Simulation summary

Task: estimate the r2SCAN result for Ru2MnNb [No. 123].
Answer: mean Bader atomic volume of niobium 12.5 Å³, mean Bader atomic volume of manganese 11.0 Å³ and mean Bader atomic volume of ruthenium 18.0 Å³

Task: estimate the r2SCAN result for CmFe2AsN [Cmcm].
Answer: ⟨q_Bader⟩(Cm) 1.66 e, mean Bader effective charge QB of Fe 0.52 e, mean Bader effective charge QB of As -1.07 e and mean Bader effective charge QB of N -1.63 e

Task: estimate the r2SCAN result for SrMgPd2Ge2 [P-3m1].
Answer: formation energy per atom -0.70 eV/atom

Q: What does r2SCAN give for ZnRu5Nb4 [No. 123]?
A: The partial DOS of Nb 4d states at EF per eV and Nb atom is 1.03, the partial DOS of Ru 4d states at EF per eV and Ru atom is 0.70 and the partial DOS of Zn 3d states at EF per eV and Zn atom is 0.008.

Task: estimate the r²SCAN+rVV10 result for Sn2Cl3F [No. 12].
Answer: electron effective mass m* 0.69 mₑ

Q: What does r²SCAN+rVV10 give for CuNiSrBa [No. 160]?
A: The mean Bader atomic volume of barium is 39.4 Å³, the mean Bader atomic volume of strontium is 38.3 Å³, the mean Bader atomic volume of nickel is 24.3 Å³ and the mean Bader atomic volume of copper is 23.2 Å³.

Task: estimate the r²SCAN+U result for Ba4CrNb3O12 [Im-3m].
Answer: C_abs/V of a small sphere in water (400–700 nm) 1.1 μm²/μm³ and C_abs/V of a small sphere in water (700–1350 nm) 18 μm²/μm³

Q: What does r²SCAN+rVV10 give for elpasolite YLiCs2Cl6?
A: The band gap pressure coefficient is -23.6 meV/GPa, the calculated volume deformation potential of the band gap aV is 0.62 eV, the calculated aV (lowest direct gap) is 0.62 eV and the incompressibility K is 26.3 GPa.

Q: What does r2SCAN give for AgRhSr3 [No. 14]?
A: The mean Bader effective charge QB of Sr is 1.17 e, the mean Bader effective charge QB of Rh is -2.02 e and the mean Bader effective charge QB of Ag is -1.49 e.

Task: estimate the r²SCAN+rVV10 result for WSe6AtCl6 [No. 2].
Answer: electron effective mass m* 3.40 mₑ

Q: What does r2SCAN give for Ga8Ag2Pd3 [No. 10]?
A: The interband imaginary permittivity ε″ at 3 eV is 11 and the interband imaginary permittivity ε″ at 5 eV is 5.4.

Task: estimate the r2SCAN result for La2Cu4Ga3Ge [P-4m2].
Answer: interband imaginary permittivity ε″ at 3 eV 8.7 and interband imaginary permittivity ε″ at 5 eV 7.8

Q: What does r²SCAN+rVV10 give for RbTlZrTe3 [P21/m]?
A: The formation energy per atom is -0.97 eV/atom.

Task: estimate the r2SCAN result for V3KO8 [No. 11].
Answer: minimum vanadium–oxygen bond distance d_min 1.59 angstrom and minimum potassium–oxygen bond distance d_min 2.73 angstrom

Q: What does r²SCAN shifted to the HSE06 gap give for SnCuYS3 [No. 40]?
A: The refractive index extrapolated to infinite wavelength is 2.79, the electronic contribution to the dielectric constant is 7.77, the n(589 nm) is 3.07, the optical anisotropy Δn in the long-wavelength limit is 0.061, the optical anisotropy Δn (589 nm) is 0.087 and the E_onset (direct absorption, α = 1/μm) is 2.62 eV.

Task: estimate the r²SCAN+rVV10 result for NaCl-type SrSe.
Answer: compression modulus 47 GPa
As measured, it has a bulk modulus of 45.2 GPa (powder).

Q: What does r2SCAN give for Zn2IrLa [No. 63]?
A: The elastic tensor component C11 is 140 GPa, the elastic tensor component C12 is 55.9 GPa, the elastic tensor component C13 is 105 GPa, the elastic tensor component C22 is 115 GPa, the elastic tensor component C23 is 47.7 GPa and the elastic tensor component C33 is 93.8 GPa.

Q: What does r2SCAN give for AlRu2Y2 [No. 15]?
A: The formation energy per atom is -0.50 eV/atom.

Task: estimate the r²SCAN+rVV10 result for CsKSiOS2 [P-1].
Answer: conduction-band density-of-states effective mass 0.46 mₑ, conduction band effective density of states Nc at 300 K 7.8e+18 per cm³, gap to the next-higher conduction band 0.25 eV, valence-band hole effective mass 2.4 mₑ, hole density-of-states effective mass 6.0 mₑ and hole effective density of states (Nv) at 300 K 3.7e+20 per cm³

Q: What does r2SCAN give for Cu8Mg [No. 139]?
A: The bulk resistivity times mean free path along the axis where the product is largest is 8.63 ×10⁻¹⁶ Ω m².

Q: What does r2SCAN give for UBaTeO6 [No. 163]?
A: The volume per atom is 17.8 Å3/atom.

Task: estimate the r²SCAN+rVV10 result for CrBaTe3 [No. 57].
Answer: calculated Eg 0.00 eV

Q: What does r²SCAN shifted to the HSE06 gap give for Pb5Zr3Ti2O15 [Cmm2]?
A: The refractive index for 589 nm light polarised parallel to the a-axis is 2.40, the refractive index nb at 589 nm is 2.40 and the index of refraction for c-polarized light (589 nm) is 2.39.
Experiment gives PbZr0.6Ti0.4O3 (alloy, R3m) a refractive index of 2.45 (film, at 800 nm, ellipsometry).

Task: estimate the r2SCAN result for In4Pd2Lu5 [No. 55].
Answer: electron occupation of the 5s subshell per indium atom 1.1, occupied In 5s band centre relative to EF -5.97 eV, electron occupation of the 5p subshell per indium atom 2.3 and occupied In 5p band centre relative to EF -2.50 eV

Q: What does r²SCAN+rVV10 give for Ga2GeCl8 [C2/m]?
A: The magnitude of CQ(Ge) is 9.90 MHz and the highest ν_NQR(Ge) is 1.65 MHz.

Task: estimate the r²SCAN+U+rVV10 shifted to the HSE06 gap result for VAgK2Cl6 [No. 12].
Answer: n(589 nm) at 25° from the a axis 1.78, refractive index nb at 589 nm 1.82 and n at 589 nm along the indicatrix axis 11° from the crystallographic c axis 1.92

Q: What does r2SCAN give for LaIn4 [Imma]?
A: The bare conduction-electron plasma energy Ep is 3.99 eV, the minimum Drude plasma frequency over polarization directions is 3.65 eV, the lowest plasmon energy ħω_pl is 11.77 eV, the Q_LSP (−ε′/ε″) at 633 nm is 0.73, the percentage of solar radiation absorbed by an opaque slab is 28 % and the luminous transmittance of a 10 nm thick film is 20 %.

Q: What does r²SCAN + SOC give for Al2Ba2S5 [No. 15]?
A: The magnitude of the valence-band spin splitting is 0.00 meV, the linear spin-splitting coefficient for holes is 0.00 eV Å, the energy separation of the spin-split conduction bands is 0.00 meV and the conduction band spin splitting parameter αc is 0.00 eV Å.

Task: estimate the r2SCAN result for ZnHgS2 [No. 31].
Answer: electric field gradient (EFG) Vzz at zinc nuclei -0.99 ×10²¹ V/m², η of the EFG at Zn 0.59, magnitude of CQ(Zn) 2.91 MHz and highest ν_NQR(Zn) 0.822 MHz

Q: What does r²SCAN+rVV10 shifted to the HSE06 gap give for USc2K3Se6 [No. 12]?
A: The calculated excess of the optical onset over the energy gap is 0.02 eV, the E_onset (direct absorption, α = 10/μm) is 1.31 eV, the direct contribution to the absorption coefficient at 589 nm is 3.1 per μm and the η_max of an ideal 0.5 μm thick solar cell (direct transitions only) is 29.4 %.

Q: What does r²SCAN+rVV10 give for SnK2RbSb3 [No. 8]?
A: The partial DOS of Sn 5s states at EF per eV and Sn atom is 0.002, the partial DOS of Sn 5p states at EF per eV and Sn atom is 0.010, the partial DOS of Sb 5s states at EF per eV and Sb atom is 0.003 and the partial DOS of Sb 5p states at EF per eV and Sb atom is 0.025.

Q: What does r2SCAN give for Ti4Te5S [No. 12]?
A: The electron occupation of the 3d subshell per titanium atom is 3.0, the occupied Ti 3d band centre relative to EF is -2.21 eV, the electron occupation of the 5s subshell per tellurium atom is 1.8, the occupied Te 5s band centre relative to EF is -11.32 eV, the electron occupation of the 5p subshell per tellurium atom is 4.4 and the occupied Te 5p band centre relative to EF is -2.93 eV.